{"formula": "NiSi2P3", "case": "film, in (010) orientation,, ca. 11 Å thick, in the ordered crystal's own setting, outermost P sites occupied by Sb", "xc": "PBEsol", "average nearest-neighbor distance [Å]": 2.317, "vertical distance between the top and bottom atoms [Å]": 10.88, "distance from a substituent to the closest unsubstituted atom of the slab [Å]": 2.585}
{"formula": "(11-20) SiGe surface", "sg": "P3m1", "case": "H-capped slab of thickness 8.0 Å", "xc": "PBE", "ionization potential (IP) [eV]": 4.63}
{"formula": "BiLa4Sb3", "sg": "Pm-3m", "case": "neutral missing La atom (next to 6 Sb), 32-atom supercell, elemental reference states", "xc": "PBEsol+D3", "remark": "doubtful: it includes the strain energy of another functional's geometry", "defect formation energy [eV]": 5.94}
{"formula": "selenium (Se)", "sg": "C2", "experiment": "Se (P21/c): volume = 30.13 Å³/atom (diffraction)", "xc": "vdW-DF-cx", "volume per atom [Å³/atom]": 24.3}
{"formula": "(010) Nb4CN surface", "sg": "P21/m", "case": "thickness t = 6.2 Å", "xc": "r2SCAN+rVV10", "vacuum work function [eV]": 3.54}
{"formula": "Pt3Hg", "sg": "Pm-3m", "case": "(111) surface, 11.6 Å film", "xc": "optB88-vdW", "surface energy γ [J m-2]": 1.56}
{"formula": "PtNiSi2", "sg": "P4mm", "case": "(110) surface, 9.2 Å film", "xc": "LDA", "vacuum work function [eV]": 5.09}
{"formula": "(010) BaSbCl surface", "sg": "Cc", "case": "thickness t = 5.3 Å", "xc": "PBE", "remark": "doubtful: the cells may differ in a second way, such as a distortion that only some of them made, so their differences needn't come from the stated change", "surface energy γ [J m-2]": -0.19}
{"formula": "(010) SnSiO4 surface", "sg": "Cmmm", "case": "thickness t = 16.3 Å", "xc": "PBE", "ionization potential (IP) [eV]": 7.13}
{"formula": "SbBiSeTe2", "sg": "R3m", "case": "isolated sheet, 3 ML", "xc": "PET-OMat-S+D3(BJ) (machine-learned potential)", "cleaving energy [J m-2]": 0.41}
{"formula": "As2Se2S", "case": "sheet", "xc": "WC", "remark": "doubtful: it includes the strain energy of another functional's geometry", "alloy formation energy referenced to the corresponding As2Se3 and As2S3 sheets [meV per atom]": -5.497}
{"formula": "In2Ru", "sg": "Fddd", "case": "neutral missing Ru atom, In-rich environment, 24 atoms per supercell", "xc": "PBEsol", "defect formation energy [eV]": 0.94}
{"formula": "wurtzite cadmium sulfide", "sg": "P63mc", "case": "P-for-S substitution, substitution level 1/18", "experiment": "undoped CdS (P63mc): band gap = 2.42 eV", "xc": "WC", "calculated maximum bandgap in the neighbourhood of the Fermi energy [eV]": 1.073, "calculated HOMO-LUMO gap [eV]": 0.000}
{"formula": "Sb2SeTe2", "sg": "Pm", "case": "sheet, 1 layer", "xc": "PBE+D3(BJ)", "cleaving energy [J m-2]": 0.44}
{"formula": "SnGe4SeTe4", "sg": "R3m", "xc": "PET-OMAD-S (machine-learned potential)", "E_f [eV atom⁻¹]": -0.17}
{"formula": "Sn2SSe3", "sg": "Cm", "case": "isolated sheet, 3 ML", "xc": "HSE06@PBE", "remark": "doubtful", "ionization potential (IP) [eV]": 6.34}
{"formula": "Pt3Te5Se", "sg": "R3", "xc": "PBE+D3(BJ)", "volume per atom [Å³/atom]": 23.4}
{"formula": "AlZn2Zr", "sg": "P4/mmm", "case": "Cd-for-Al substitution, 12.5% Cd doping", "xc": "PBEsol", "density of states within about 0.4 eV of the Fermi energy [states/eV per atom]": 0.386}
{"formula": "Zr3WS2Se6", "sg": "P3m1", "case": "neutral missing Se atom (site 6 of 6), 36-atom supercell", "xc": "LDA", "density of states within about 0.4 eV of the Fermi energy [states/eV per atom]": 0.399}
{"formula": "HfTiSi2", "sg": "Pmn21", "case": "(100) surface, 3.7 Å film", "xc": "PBEsol", "density of states within about 0.2 eV of the Fermi energy [states/eV per atom]": 0.719}
{"formula": "B2 cobalt aluminide", "case": "Zn-for-Al substitution, 6.25% Zn doping", "xc": "PBE", "cell parameter a [Å]": 2.853, "average distance from the dopant site to its 8 nearest neighbors [Å]": 2.488, "change in cell volume per atom [%]": 0.074}
{"formula": "CdAg2Li", "sg": "P4/mmm", "xc": "PBEsol", "cell parameter a [Å]": 3.205, "c lattice constant [Å]": 6.427, "calculated density [g cm⁻³]": 8.428, "average nearest-neighbor distance [Å]": 2.735, "shortest interatomic distance d_min [Å]": 2.689}
{"formula": "Ge3Si3N8", "sg": "R-3m", "case": "neutral missing Si atom (6-fold site), 28-atom supercell, elemental reference states", "xc": "PBE", "defect formation energy [eV]": 9.05}
{"formula": "Sn2Ti2S4TeSe3", "case": "isolated sheet", "xc": "PW91", "remark": "doubtful: it includes the strain energy of another functional's geometry", "alloy formation energy referenced to the corresponding TiSnS2Se2 and TiSnS2Te2 sheets [meV per atom]": 2.818}